CaAsP₂ in P-1, (010) surface plane by DFT (r2SCAN) -> E_vac − EF 3.19 eV
Co₂Y₁₃ in P-1 by DFT (r2SCAN) -> volume per atom 30.6 Å³/atom
spinel Cr₂CoO₄ by DFT (r2SCAN) -> net magnetic moment μ 0.43 μB/atom; vs lab value: saturation moment per atom = 0.01143 μB (normal cubic spinel, single crystal, magnetometry)
cubic BP by hybrid DFT (HSE06) -> calculated Eg^dir 4.34 eV; vs lab value: BP (F-43m): smallest direct gap = 4.25 eV (film, photo- and electroreflectance)
cementite-type Co₃C, (031) surface plane by DFT (r2SCAN) -> E_vac − EF 5.06 eV
Mn2CoGe in Imm2 by DFT (r2SCAN) -> maximum local magnetic moment 3.51 Bohr magnetons, net magnetization 0.00 T, absolute value of the spin polarization at EF 0.00 %, magnetic energy difference ΔE = E_other − EFM (lowest-energy other order) -44 meV per magnetic atom; vs lab value: Mn2CoGe (F-43m): saturation moment per atom = 0.7475 μB (polycrystal, 5 K, SQUID)
MnTmSi in Pnma by DFT (r2SCAN) -> volume per atom 18.3 Å³/atom
CdHg₂S₃ in Cc, (33-1) surface plane by r²SCAN+rVV10 -> surface energy 0.44 J/m2
TiCrNiS₄ in Imma by DFT (r2SCAN) -> average discharge voltage to a 0.05 V cutoff vs. Li metal 1.39 V, Li storage capacity down to 0.05 V 748 mAh/g, volume expansion on discharge to 0.05 V vs. Li metal 87 %
Ti3Ni4As4 in Immm by DFT (r2SCAN) -> ΔHf -0.67 eV per atom
pyroxene CoCaGe₂O₆ by r²SCAN+U -> ΔHf -2.16 eV per atom
SnPdZr in F-43m by DFT (r2SCAN) -> shear modulus G 62 GPa, Young's modulus E 160 GPa
Mn₄Zr₃Ge₄ in Immm by DFT (r2SCAN) -> crystallographic density Dx 7.10 g cm⁻³, ΔE vs. competing phases 42 meV/atom, energy of cohesion 4.71 eV per atom, N(EF) 0.46 per eV per atom
scheelite HfGeO₄ by r²SCANh -> ΔHf -2.85 eV per atom
V₃N₂ in Pmn2₁ by DFT (r2SCAN) -> volume per atom 9.7 Å³/atom
ZnRu₅Si₄ in R-3m by DFT (r2SCAN) -> shear modulus G 118 GPa, Young's modulus E 307 GPa
Zr₂ScN₃ in Immm by DFT (r2SCAN) -> volume per atom 11.8 Å³/atom
half-Heusler CdLiSb by AFQMC on cohesion (against r²SCAN) -> AFQMC correction to E_coh 0.12 eV per atom
Ga₆MnNd₂ in Fm-3m by DFT (r2SCAN) (remark: 4f levels left out) -> calculated VBM–CBM gap 0.00 eV
SnGa₂O₄ in Ama2 by DFT (r2SCAN) -> bulk elastic modulus 61 GPa
MgCa₃O₄ in Cmmm by DFT (r2SCAN) -> volume per atom 12.7 Å³/atom
Co₁₅Mn₂Pr₂ in R-3m by PBEsol+DMFT at 600 K with a fixed double counting, paramagnetic (remark: 4f levels left out; 4f moments left out) -> gap in the paramagnetic DMFT spectral function 0.0 eV, highest DMFT-calculated instantaneous local moment along the quantization axis 3.54 Bohr magnetons, maximum persistent local moment μ_loc (one Cartesian component, paramagnetic DMFT) 3.33 Bohr magnetons
Fe₃MnBi₄O₁₂ in P1 by the RPA on the spins' coupling (on r²SCAN+U's orbitals) -> RPA energy gain of ferromagnetic over antiparallel alignment -108 meV per magnetic atom
Nb₄Eu₅O₁₅ in P-3m1 by DFT (r2SCAN) -> volume per atom 13.1 Å³/atom
Zr₄BN₃ in Pm-3m by DFT (r2SCAN) -> volume per atom 12.6 Å³/atom
Si₂BP in I-42d by hybrid DFT (HSE06) -> calculated Eg^dir 0.95 eV
Ta₃Se₂ in I4/mmm by r²SCAN+rVV10 -> bulk elastic modulus 80 GPa
CaRh3B2 in P6/mmm, (10-11) surface by DFT (r2SCAN) -> surface energy 1.85 J/m2
GdCsS₄ in P4/nbm by DFT (r2SCAN) -> maximum local magnetic moment 6.99 Bohr magnetons, net magnetization 0.00 T, magnetic energy difference ΔE = E_other − EFM (lowest-energy other order) -4 meV per magnetic atom
ilmenite-type ZnGeO₃ in R-3 by hybrid DFT (HSE06) -> calculated Eg^dir 4.61 eV, calculated SOC-corrected band gap 4.42 eV
Ti₅Sb in C2/m, (010) surface plane by DFT (r2SCAN) -> E_vac − EF 4.00 eV
NiFe₃Si in P2₁3, (211) surface plane by DFT (r2SCAN) -> surface energy 2.31 J/m2